We ran PET-OMAD-S (machine-learned potential) on tetragonal In4AlSb5 (space group I-4m2) and found that its second-order elastic constant C44 is 28.28 GPa, its polycrystalline Poisson's ratio ν (Hill average) is 0.291, its Vickers hardness HV from an empirical formula is 3.164 GPa, its polycrystalline longitudinal elastic wave velocity vl is 3.618 km/s, its polycrystalline transverse sound velocity is 1.962 km/s and its Debye characteristic temperature from elastic data is 202.4 K.
We ran PET-MAD-S 1.6+D3(BJ) (machine-learned potential) on cubic Rb2PbZnF6 (space group Fm-3m) and found that its minimum optical phonon frequency ω_min at the Γ point (imaginary modes negative) is -63.96 cm⁻¹.
When SrPtGe3 (space group I4mm) (+3.6% uniaxial strain along [001]) is calculated with PET-MAD-S 1.6 (machine-learned potential), the atomic volume is 21.0 Å³ per atom.
When β-gallium monoselenide (space group P63/mmc) (at 2 GPa) is calculated with r2SCAN+D4, the computed Eg (direct) is 1.506 eV. Experimentally, GaSe (P63/mmc) at ambient pressure has a smallest direct gap of 1.97 eV (powder, diffuse reflectance).
When AlB3N4 (space group P-43m) is calculated with PET-OMat-S (machine-learned potential), the atomic volume is 7.1 Å³ per atom.
When GeSc2STe3 (space group R3m) (-0.5% biaxial strain in the (0001) plane) is calculated with OFR2, the computed energy band gap is 0.00 eV.
We ran HSE on monoclinic Hf5Se (space group C2/m) and found that its ΔEf is -0.18 eV per atom.
We ran r²SCAN on tetragonal BaFeRhP2 (space group I-4m2) (+0.5% uniaxial strain along [001]) and found that its atomic volume is 19.0 Å³ per atom.
We ran LDA on trigonal Sc3C2 (space group P-3m1) (at 15 GPa) and found that its computed energy band gap is 0.00 eV.
We ran HSE on trigonal NaScS2 (space group P-3m1) and found that its computed energy band gap is 2.72 eV.
When trigonal tungsten sulfide selenide (space group P-3m1) (4 + 4 superlattice) is calculated with rVV10, the atomic volume is 19.9 Å³ per atom.
We ran HSE12s on Ti4TaV3Mn2 (space group Amm2) and found that its atomic volume is 14.6 Å³ per atom.